Simulation summary

Task: estimate the DFT (PBE) result for FeCo3 [Pm-3m].
Answer: net moment 1.80 μB/atom

Q: What does DFT (PBE) give for CsLiH4SO5 [Cm] (+1.5% biaxial strain in the (001) plane)?
A: The energy relative to the unstrained cell is 0.550 meV/atom and the mean in-plane stress, positive in tension is 0.693 GPa.

Q: What does DFT (PBE) give for ordered MgSn0.5Si0.5P2 [C2, no. 5]?
A: The mean distance from the P site to its first shell of neighbours is 2.357 Å.

In the lab, SiO2 (P42/mnm) shows an optical gap of 8.75 eV (single crystal, 290 K, optical absorption threshold).
Q: What does DFT (LDA) give for rutile-type silicon dioxide?
A: The calculated band gap is 5.39 eV.

Task: estimate the DFT (PBEsol) result for a freestanding sheet of ordered W0.5Mo0.5S2 (uniaxial strain ε_xx = +1.5%, x ∥ shortest lattice vector).
Answer: calculated smallest direct gap 1.752 eV

Task: estimate the PET-OMAD-S (machine-learned potential) result for Tl2Al5 [C2/m, no. 12] (remark: without LO-TO splitting).
Answer: top optical phonon 340 cm-1

As measured, Fe3Al (Fm-3m) has a saturation moment per atom of 1.3 μB.
Q: What does DFT (LDA) give for D03-ordered triiron aluminide?
A: The net moment is 1.47 μB/atom.

Task: estimate the SevenNet-0 (machine-learned potential) result for ordered Ge0.5Si0.5O2 [I-4m2, no. 119] (in the unit cell of SnSiO4) (remark: without LO-TO splitting).
Answer: top optical phonon 745 cm-1